Al(OH)F2 (space group I41/amd); DFT-PBE; net magnetic moment μ 0.00 μ_B/atom
LiLuS2 (space group R-3m); r²SCAN+rVV10; formation energy from the elements -2.11 eV/atom
orthorhombic CsLi₄Cl₅ (space group Cmc2₁, #36); r²SCAN+rVV10; cell volume per atom 23.1 Å³ per atom
tetragonal U₄As₃S₅ (space group P4̄2m, #111); DFT-r2SCAN; density 8.70 g/cc; E_compound − E_competing phases 62 meV per atom; atomization energy per atom 5.27 eV/atom; density of states at the Fermi energy 0.61 per eV per atom
Ra3SiO5 (space group I4/mcm); DFT-HSE06; computed Eg^dir 4.59 eV
tetragonal NpRh₂Ge₂ (space group I4/mmm, #139); DFT-r2SCAN; formation energy from the elements -0.83 eV/atom
triclinic MnVO₃(PO₄) (space group P1, #1); r²SCAN+U; largest local moment 2.53 μ_B; magnetization 0.00 T; energy gain of the FM state over the most stable alternative spin configuration -4 meV per magnetic atom
cubic InCl (space group Fm3̄m, #225); DFT-r2SCAN; formation energy from the elements -0.91 eV/atom [lab value: InCl (cubic, P213): formation enthalpy = -186 kJ/mol]
rhombohedral RbBiS₂ (space group R3̄m, #166); r²SCAN+rVV10; density 5.25 g/cc; atomization energy per atom 3.32 eV/atom
Sr₂ZnGe₂O₇ melilite; DFT-r2SCAN; computed Eg^dir 3.80 eV [lab value: band gap = 4.31 eV (powder, 295 K, diffuse reflectance)]
cubic Tc₂MnAs (space group Fm3̄m, #225); DFT-r2SCAN; largest local moment 2.95 μ_B; magnetization 0.46 T; abs((N_↑ − N_↓)/(N_↑ + N_↓)) at EF 52 %; energy gain of the FM state over the most stable alternative spin configuration 8 meV per magnetic atom
BeCrO2 (space group P42/mmc); r²SCAN+U; cell volume per atom 9.1 Å³ per atom
hexagonal Li₆AsI₃ (space group P6₃mc, #186); r²SCAN+D4; computed VBM–CBM gap 2.38 eV
rhombohedral AgCu₂CrCl₆ (space group R3̄, #148); DFT-PBE; density 3.81 g/cc; E_compound − E_competing phases 39 meV per atom; atomization energy per atom 2.94 eV/atom
monoclinic Pt₂Te₃ (space group P2₁/m, #11); optB86b-vdW; computed VBM–CBM gap 0.00 eV
orthorhombic KCaO₆(O₂) (space group Iba2, #45), pH: 7; a Pourbaix diagram (r²SCAN, with tabulated energies of ions and oxides); ΔG_pbx (pH 7, 1.23 V) 0.48 eV/atom; fraction of non-O, non-H atoms dissolved or released as gas at pH 7 and 1.23 V 100 %; volume ratio of oxygen-containing solid products to the parent phase at pH 7 and 1.23 V 0.0
monoclinic Cs₄EuAl₂Te₆ (space group C2/m, #12); DFT-PBE; density 3.92 g/cc; E_compound − E_competing phases 47 meV per atom; atomization energy per atom 3.01 eV/atom
trigonal ScTaMoO₇ (space group P31c, #159); DFT-r2SCAN; cell volume per atom 20.7 Å³ per atom
Cs3V2O3(O2)F5 (space group P-1), start: HSE06; derived from G0W0@HSE06; band gap increase from HSE06 to G0W0 2.08 eV
tetragonal Ti₂ZnGa (space group P4/mmm, #123); DFT-r2SCAN; largest local moment 0.87 μ_B; magnetization 0.00 T; abs((N_↑ − N_↓)/(N_↑ + N_↓)) at EF 0.0 %; energy gain of the FM state over the most stable alternative spin configuration -19 meV per magnetic atom
trigonal Li₄CrS₂Br₃ (space group P3̄m1, #164); DFT-r2SCAN; cell volume per atom 18.1 Å³ per atom
tetragonal AgAl₃As₂Te₂ (space group P4̄m2, #115); DFT-r2SCAN; net magnetic moment μ 0.00 μ_B/atom
Mn2TeO6 (space group P312); r²SCAN+rVV10; density 5.63 g/cc; E_compound − E_competing phases 53 meV per atom; atomization energy per atom 4.65 eV/atom [lab value: Mn2TeO6 (trirutile, P42/mnm): density = 5.72 g/cm³ (powder, X-ray density)]
tetragonal CsAuI₃; DFT-PBE; density 5.27 g/cc; E_compound − E_competing phases -36 meV per atom; atomization energy per atom 2.27 eV/atom
hexagonal Nb₂MnB₆ (space group P6/mmm, #191); DFT-r2SCAN; cell volume per atom 8.8 Å³ per atom
hexagonal InTaS₂ (space group P6₃/mmc, #194); r²SCAN+rVV10; formation energy from the elements -1.02 eV/atom
orthorhombic Ba₂CuPdO₄ (space group Amm2, #38); r²SCAN+rVV10; density 6.34 g/cc; E_compound − E_competing phases 36 meV per atom; atomization energy per atom 4.91 eV/atom
rhombohedral AgCSO₃F₃ (space group R3, #146); DFT-r2SCAN; density 2.90 g/cc; E_compound − E_competing phases 164 meV per atom; atomization energy per atom 4.02 eV/atom
monoclinic LuYO₃ (space group Cm, #8), compare: mixture; RPBE; Eg (RPBE) 3.95 eV
monoclinic Na₂LiScO₂(N₃)₂ (space group C2/m, #12); DFT-r2SCAN; ε_elec from r2SCAN 2.94
orthorhombic Rh₆IrB₃ (space group Cmc2₁, #36); DFT-r2SCAN; formation energy from the elements -0.24 eV/atom
tetragonal URu₂Si₂ (space group I4/mmm, #139); DFT-r2SCAN; cell volume per atom 16.6 Å³ per atom [lab value: volume = 16.40 Å³/atom (diffraction)]